First-principles data

Crystal	Symmetry	Functional	Result	experimental value
paratellurite (tellurium dioxide)	-	DD-r2SCANH with spin-orbit coupling	energy by which the lowest direct gap exceeds the band gap with the DD-r2SCANH functional 0.06 eV	-
lithium hexafluorostannate	P4$_2$/mnm	GGA-PBE	E$_f$ -2.7 eV/atom	-
AgMnO$_2$	C2/m	r²SCAN	FM stabilisation energy with both spin configurations on a common structure -55.8 meV per magnetic atom; Δ(E$_{AFM}$ − E$_{FM}$) per +1% volumetric strain 1.65 meV per magnetic atom; relative volume excess of the ferromagnetic state over the antiparallel spin state 0.47 %; ratio of magnetic moment magnitudes, parallel to antiparallel spin order 1.01	-
Ge$_3$O$_4$F$_4$	P2$_1$/c	r2SCAN+rVV10	theoretical energy band gap 3.0 eV	-
Na$_2$CrCl$_4$	C2/c	r2SCAN+U+rVV10	volume per atom 25 Å³ per atom	Na2CrCl4 (P21/c): volume 22.69 Å³/atom (diffraction)
CoVO$_4$	P4/nmm	r²SCAN	magnetization M 0.0 μB per atom	-
CaMn$_2$B$_2$	I4/mmm	r²SCAN	E$_f$ -0.2 eV/atom	-
MnRhP	P4/nmm	r2SCAN+rVV10	density 8.37 g/cc; cohesion energy 4.91 eV/atom; density of states at the Fermi level 0.391 per eV per atom	-